Within Stillinger-Weber (force field), ordered Hg0.5Zn0.5S in P3m1, #156 is found to have a C44 of 22.93 GPa, a polycrystalline Poisson's ratio ν (Hill average) of 0.354, a v_L (polycrystal) of 4.498 km s⁻¹, a transverse sound velocity v_t of the polycrystalline aggregate of 2.139 km s⁻¹ and a θ_D from elastic constants of 254.5 K.
rock-salt HgS was studied in PBEsol, where its C44 equals 24.34 GPa, its polycrystalline Poisson's ratio ν (Hill average) equals 0.379, its v_L (polycrystal) equals 3.432 km s⁻¹, its transverse sound velocity v_t of the polycrystalline aggregate equals 1.513 km s⁻¹ and its θ_D from elastic constants equals 185.9 K. Experimentally, HgS (cinnabar, P3121) has a longitudinal speed of sound of 2.4 km/s and a transverse speed of sound of 1.27 km/s. Experimentally, HgS (phase not stated) has a Debye temperature of 152 K (calorimetric, extrapolated to 0 K).
TlPbBr3 in Pm-3m was studied in r2SCAN, where its C44 equals 2.65 GPa and its polycrystalline Poisson's ratio ν (Hill average) equals 0.349.
fluorite-type CoSi2 in Fm-3m, #225 was studied in revPBE, where its C44 equals 81.53 GPa. Measurements on CoSi2 (Fm-3m) find a C44 of 84 GPa (single crystal, 298 K, ultrasonic).
Within PET-OMat-S (machine-learned potential), CoCu2 in I4/mmm, #139 is found to have a C44 of 87.80 GPa, a polycrystalline Poisson's ratio ν (Hill average) of 0.347, a v_L (polycrystal) of 5.106 km s⁻¹, a transverse sound velocity v_t of the polycrystalline aggregate of 2.474 km s⁻¹ and a θ_D from elastic constants of 366.6 K.
ordered SnSi1.5Ge0.5C2 in R3m, #160 was studied in MACE-MPA-0 (machine-learned potential), where its C44 equals 48.86 GPa.
Mn2CoFe in P4/mmm, #123 was studied in MEAM (force field), where its C44 equals 97.06 GPa and its polycrystalline Poisson's ratio ν (Hill average) equals 0.355.
Th2SbO2I in P4mm (on the lattice of Th2AsO2I) was studied in r2SCAN, where its C44 equals 44.58 GPa, its polycrystalline Poisson's ratio ν (Hill average) equals 0.143, its v_L (polycrystal) equals 2.962 km s⁻¹, its transverse sound velocity v_t of the polycrystalline aggregate equals 1.911 km s⁻¹ and its θ_D from elastic constants equals 219.9 K.
Within MACE-MPA-0 (machine-learned potential), La2MnAlO6 in P4/mmm, #123 is found to have a C44 of 101.1 GPa.
Within SevenNet-0 (machine-learned potential), Ni4CuIn5 in P4/m is found to have a C44 of 29.55 GPa, a polycrystalline Poisson's ratio ν (Hill average) of 0.448, a v_L (polycrystal) of 3.914 km s⁻¹, a transverse sound velocity v_t of the polycrystalline aggregate of 1.203 km s⁻¹ and a θ_D from elastic constants of 162.5 K.
Ruddlesden–Popper Ba3Sn2O7 was studied in rigid-ion Morse (force field), where its C44 equals 40.88 GPa, its polycrystalline Poisson's ratio ν (Hill average) equals 0.286, its v_L (polycrystal) equals 5.346 km s⁻¹, its transverse sound velocity v_t of the polycrystalline aggregate equals 2.926 km s⁻¹ and its θ_D from elastic constants equals 390.3 K.
Within PET-OMat-S (machine-learned potential), Hf2Ge2PI in P4mm, #99 (using the Hf2Si2PI cell parameters) is found to have a C44 of 54.62 GPa.
Within PET-OMat-S (machine-learned potential), Sn5Ge3Si4 in P3m1, #156 is found to have a C44 of 26.59 GPa.
β-Sn3N4 was studied in SevenNet-0 (machine-learned potential), where its C44 equals 19.58 GPa, its polycrystalline Poisson's ratio ν (Hill average) equals 0.373, its Vickers hardness (empirical model) equals 4.290 GPa, its v_L (polycrystal) equals 5.001 km s⁻¹, its transverse sound velocity v_t of the polycrystalline aggregate equals 2.249 km s⁻¹ and its θ_D from elastic constants equals 291.4 K. In the lab, Sn3N4 (Fd-3m) shows a Vickers hardness of 11 GPa (load 1 N).
CaCuSe2 in P4/mmm, #123 was studied in SevenNet-0 (machine-learned potential), where its C44 equals 10.09 GPa, its polycrystalline Poisson's ratio ν (Hill average) equals 0.407, its v_L (polycrystal) equals 3.654 km s⁻¹, its transverse sound velocity v_t of the polycrystalline aggregate equals 1.444 km s⁻¹ and its θ_D from elastic constants equals 170.8 K.
ordered Ge2.5Si0.5N4 in I-4, #82 was studied in MACE-MPA-0+D3(BJ) (machine-learned potential), where its C44 equals 134.5 GPa.